Computed values

rhombohedral ordered Mg0.75Zn0.25S (space group R-3m, no. 166), under 6 GPa by PBEsol => volume 15.9 Å³/atom
trigonal Nb4TaTiN6 (space group P3m1, no. 156) by MACE-MPA-0 (machine-learned potential) => volume 10.7 Å³/atom
monoclinic MoW2Ge2Si4 (space group C2/m, no. 12) by r2SCAN => volume 14.0 Å³/atom
tetragonal CoRe2B2 (space group P4/mbm, no. 127) by r2SCAN => volume 9.9 Å³/atom
InAlSb2 (space group R3m) by PET-MAD-S 1.6 (machine-learned potential) => volume 32.1 Å³/atom
tetragonal MgSnO2 (space group P4mm, no. 99), under 4 GPa by rev-vdW-DF2 => volume 14.7 Å³/atom
tetragonal Fe3Co (space group P4/mmm, no. 123) by PBEsol => volume 11.0 Å³/atom
MnO2 (space group P42nm) by PBE => volume 9.4 Å³/atom [measured: MnO2 (P42/mnm): volume = 9.30 Å³/atom (diffraction)]
trigonal HgCd2S2Se (space group P3m1, no. 156), under 2 GPa by PBE => volume 26.6 Å³/atom
tetragonal AlIn5P6 (space group P-4m2, no. 115), uniaxial strain ε = -1.2% along [001] by MACE-MPA-0 (machine-learned potential) => volume 25.5 Å³/atom
ZnTe (space group F-43m), -1% biaxial strain in the (001) plane by PBE => volume 29.2 Å³/atom [measured: unstrained ZnTe (F-43m): volume = 28.22 Å³/atom (diffraction)]
trigonal Ga3InN3As (space group P3m1, no. 156), uniaxial strain ε = +1.2% along [0001] by PBEsol => volume 15.0 Å³/atom